Calculated properties

K2Se5 in C2/m (at 1 GPa) was studied in HSE06 hybrid DFT, where its calculated direct band gap equals 1.938 eV and its directional harmonic mean hole mass ⟨1/mh*⟩⁻¹ equals 0.449 mₑ. Sc3Sn in Pm-3m was studied in DFT (PBEsol), where its elastic stiffness c44 equals 43.65 GPa, its Poisson's ratio (Voigt–Reuss–Hill average) equals 0.296, its longitudinal wave velocity of the polycrystalline aggregate equals 4.880 km/s, its vt (polycrystal) equals 2.629 km/s and its Debye temperature from elastic constants equals 312.2 K. Within r2SCAN+D3(BJ), C6H2Br2N2O in P212121 (under 1 GPa pressure) (remark: without LO-TO splitting) is found to have a top zone-centre optical mode of 3221 cm^-1. Pb2ZnGe2O7 in P-421m (under 6 GPa pressure) was studied in r2SCAN meta-GGA, where its volumetric change equals -6.657 %. KIrS2 in P-3m1 was studied in r2SCAN+D3(BJ), where its formation enthalpy equals -0.95 eV atom⁻¹. NiC2N2SeS in Cm (parallel spins) was studied in LDA+U, where its net magnetization equals 0.29 μB/atom. Y4IrTe3 in Cmmm was studied in r2SCAN meta-GGA, where its formation enthalpy equals -1.43 eV atom⁻¹. Within HSE06 hybrid DFT, Ba4Hf3O10 in I4/mmm (uniaxial strain ∥ [001]: -1%) is found to have a calculated direct band gap of 5.263 eV, a strain energy of 1.210 meV per atom and a uniaxial stress (tension positive) of -2.365 GPa. Within HSE06 hybrid DFT, In7Te in Fm-3m (-0.8% uniaxial strain along [111]) is found to have a V/N of 28.1 A^3/atom. Ag2S in Cmcm was studied in DFT (PBEsol), where its K0 equals 33 GPa. Within r2SCAN meta-GGA, Ti3Co2Si3 in Cmcm (uniaxial strain ∥ [010]: -2.4%) is found to have a lattice constant a of 3.706 Å, a lattice parameter b of 9.392 Å, a c-axis lattice parameter of 12.22 Å, a density ρ of 5.397 g/cm^3, an average nearest-neighbor distance of 2.352 Å and a d_min(Co–first shell) of 2.196 Å. Within SCAN0, PbHfSe3 in Amm2 is found to have a calculated direct band gap of 2.679 eV and a median of the optical transition energies of 4.942 eV. Within r2SCAN+rVV10, C6N6O3 in P21 is found to have an average electron effective mass of 2.48 mₑ. NbWSi3C5 in P3m1 was studied in SevenNet-l3i5 (machine-learned potential), where its formation enthalpy equals 0.02 eV atom⁻¹. As measured, unstrained SiC (F-43m) has a volume of 10.35 Å³/atom (diffraction). Within AM05, β-carborundum (biaxially strained by -1% in the (111) plane) is found to have a V/N of 10.1 A^3/atom. Y3PdAg2 in P4/mmm was studied in DFT (PBEsol), where its V/N equals 22.2 A^3/atom. BaLi4As2 in R-3m was studied in DFT (PBEsol), where its average electron effective mass equals 0.39 mₑ. SrAg2S2 in I41/amd was studied in HSE06 hybrid DFT, where its lattice constant a equals 6.160 Å, its c-axis lattice parameter equals 12.81 Å, its density ρ equals 5.023 g/cm^3, its average nearest-neighbor distance equals 2.504 Å, its d_min(S–first shell) equals 2.385 Å and its maximum first-shell S–neighbour separation r_max equals 2.385 Å. HfSn2SSe5 in P3m1 was studied in rev-vdW-DF2, where its formation enthalpy equals -0.73 eV atom⁻¹. C20H12N4NiS8 in P-1 was studied in rVV10, where its DOS near EF (about ±0.4 eV) equals 0.103 states/eV per atom, its DOS spin polarization near EF equals -6.89 % and its maximum site-projected spin moment equals 0.253 Bohr magnetons. TaIr3Mg2 in P4/mmm (under 5 GPa pressure) was studied in r2SCAN meta-GGA, where its lattice constant a equals 3.153 Å, its c-axis lattice parameter equals 9.045 Å, its density ρ equals 14.89 g/cm^3, its average nearest-neighbor distance equals 2.656 Å and its mean Mg-site bond distance (CN = 8) equals 2.701 Å. Sr2PdCoSi2 in P-4m2 was studied in PBEsol+SOC, where its DOS near EF (about ±0.2 eV) equals 0.637 states/eV per atom, its maximum site-projected spin moment equals 0.413 Bohr magnetons and its maximum absolute site-resolved orbital moment m_orb equals 0.021 Bohr magnetons. GeSi5 in P3m1 (+2.4% uniaxial strain along [11-20]) was studied in Tersoff (force field), where its V/N equals 20.7 A^3/atom. CaPdGa in P21/c was studied in r2SCAN meta-GGA, where its lattice constant a equals 5.908 Å, its lattice parameter b equals 5.797 Å, its c-axis lattice parameter equals 7.931 Å, its density ρ equals 5.779 g/cm^3, its average nearest-neighbor distance equals 2.657 Å and its conventional unit cell angle β equals 113.8 °. Within r2SCAN meta-GGA, SmMn2Ge2 in I4/mmm (remark: doubtful) is found to have a formation enthalpy of -0.55 eV atom⁻¹. orthoenstatite-type magnesium metagermanate (biaxially strained by -2.25% in the (001) plane) was studied in r2SCAN meta-GGA, where its lowest optical-branch frequency at the BZ center (negative for an imaginary mode) equals 58.75 cm^-1. TiMoTaC3 in P3m1 (uniaxial strain ∥ [0001]: -3%) was studied in r2SCAN meta-GGA, where its V/N equals 10.4 A^3/atom. Within AM05, KSrSb in P4/nmm is found to have a V/N of 43.3 A^3/atom. Within r2SCAN meta-GGA, Cs2HfF4Br2 in C2/m (+2% biaxial strain in the (001) plane) is found to have a calculated direct band gap of 5.656 eV. Within SOGGA, FeIr6Cu in P4/mmm (uniaxial strain ∥ [110]: -3.6%) is found to have a net magnetization of 0.00 μB/atom. Within HSE06 hybrid DFT, Fe2Mn in C2/m is found to have a DOS near EF (about ±0.4 eV) of 0.382 states/eV per atom and a maximum site-projected spin moment of 3.415 Bohr magnetons. Within r2SCAN+D3(BJ), Sc2H2FBr3 in P3m1 (+2.25% shear strain between [11-20] and [0001]) is found to have a strain energy of 0.212 meV per atom and a σ_shear of 0.170 GPa.